Computed values

At the HSE06@PBE level, SnGeSSe (space group P2_1/m) (biaxially strained by -1% in the (001) plane) shows a calculated energy band gap of 0.80 eV.

At the DFT (PBEsol) level, platinum dibismuthide (PtBi2) (space group P-3m1) (initial space group P-3m1) shows a calculated energy band gap of 0.00 eV. Measurements on PtBi2 (phase not stated) find a band gap of 0 eV (a metal, no gap).

At the SCAN level, LiAuBr2 (space group R-3m) shows a calculated energy band gap of 1.13 eV.

According to DFT (PBEsol), BaCaSn2O6 (space group P4/mmm) (on the lattice of BaCaTi2O6) has a calculated energy band gap of 2.90 eV.

According to SCAN, Hf3WO8 (space group P-4m2) has a calculated energy band gap of 0.00 eV.

At the DFT (PBEsol) level, an ultrathin sheet of germanium(II) sulfide (GeS) shows a calculated energy band gap of 1.62 eV.

According to HSE06@PBE, Ge3Si3N8 (space group C2) (biaxially strained by -1% in the (100) plane) has a calculated energy band gap of 4.52 eV.

According to DFT-LDA, Cs2PdF4 (space group I4/mmm) has a calculated energy band gap of 0.00 eV.

According to revPBE, Cu2InAlO4 (space group P-3m1) has a calculated energy band gap of 0.61 eV.

According to GW (G₀W₀@LDA), h-scandium(III) nitride has a calculated energy band gap of 1.62 eV. In experiments on ScN (Fm-3m), the band gap is 0.9 eV.

According to r2SCAN meta-GGA, silicon(IV) oxide (SiO2) (space group P6_422) has a calculated energy band gap of 6.14 eV. Experimentally, SiO2 (amorphous) has a band gap of 8.9 eV (approximate).

At the DFT (PBEsol) level, alpha-titanium (under uniaxial strain of +4.5% in the [11-20] direction, other dimensions fixed) shows a calculated energy band gap of 0.00 eV. As measured, unstrained Ti (P63/mmc) has a band gap of 0 eV (a metal, no gap).

At the HSE06@PBE level, SnSiC2 (space group P-4m2) (-1.5% biaxial strain in the (110) plane) shows a calculated energy band gap of 1.80 eV.

According to PBE+D3(BJ), AlBP2 (space group Amm2) has a calculated energy band gap of 0.00 eV.

According to HSE06@PBE, LiPb2O6I (space group Fm-3m) has a calculated energy band gap of 3.88 eV.

At the r2SCAN meta-GGA level, CsCl-type MgAg (uniaxial strain ε = +3% along [110]) shows a calculated energy band gap of 0.00 eV. In the lab, unstrained MgAg (Pm-3m) shows a band gap of 0 eV (metallic, no gap).

According to WC, Ni2Ge (space group Pnma) (-1% biaxial strain in the (100) plane) has a calculated energy band gap of 0.00 eV.

According to DFT (PBEsol), ZrRuSi (space group P-62m) (-2% biaxial strain in the (0001) plane) has a calculated energy band gap of 0.00 eV. When unstrained ZrRuSi (Fe2P type, P-62m) is measured, the band gap is 0 eV (a metal, no gap).

At the HSE06 hybrid DFT level, a sheet of BiSbTe3 shows a calculated energy band gap of 1.18 eV.

According to DFT (PBE), InAlBi2 (space group P-4m2) (biaxially strained by +0.8% in the (001) plane) has a calculated energy band gap of 0.00 eV.

At the HSE06 hybrid DFT level, BaMg2PAs (space group P4mm) shows a calculated energy band gap of 1.79 eV.

At the LAK level, ScGa2AlO6 (space group R3) shows a calculated energy band gap of 4.81 eV.

At the DFT (PBEsol) level, gamma-YPS (-2.25% biaxial strain parallel to (001), zero out-of-plane strain) shows a calculated energy band gap of 5.14 eV.

At the r²SCAN+rVV10 level, B20 nickel monosilicide shows a calculated energy band gap of 0.00 eV. When NiSi (Pnma) is measured, the band gap is 0 eV (metallic, no gap).